Cs6AuSbPo (Imm2, No. 44) | r2SCAN+rVV10 | volume per atom 57.3 Å3/atom
Tl3PbF5 (P4/nmm) | r2SCAN+rVV10 | volume per atom 20.1 Å3/atom
Na4NpO5 (I4/m, No. 87) | DFT (PBE) | volume per atom 13.6 Å3/atom; vs experiment: volume 13.10 Å³/atom (298 K, diffraction)
Cs2AuInCl6 (Fm-3m, No. 225) | r2SCAN+rVV10 | volume per atom 28.4 Å3/atom
MnPd2As (I4/mmm, No. 139) | r2SCAN meta-GGA | volume per atom 15.2 Å3/atom
SrMg4S5 (R-3m) | r2SCAN meta-GGA | volume per atom 19.4 Å3/atom
Rb2CrCl4 (Cmce, No. 64) | r2SCAN+U | volume per atom 29.6 Å3/atom; vs experiment: Rb2CrCl4 (I4/mmm): volume 29.78 Å³/atom (diffraction)
K2MoO4 (C2/m, No. 12) | r2SCAN meta-GGA | volume per atom 18.1 Å3/atom; vs experiment: volume 18.21 Å³/atom (diffraction)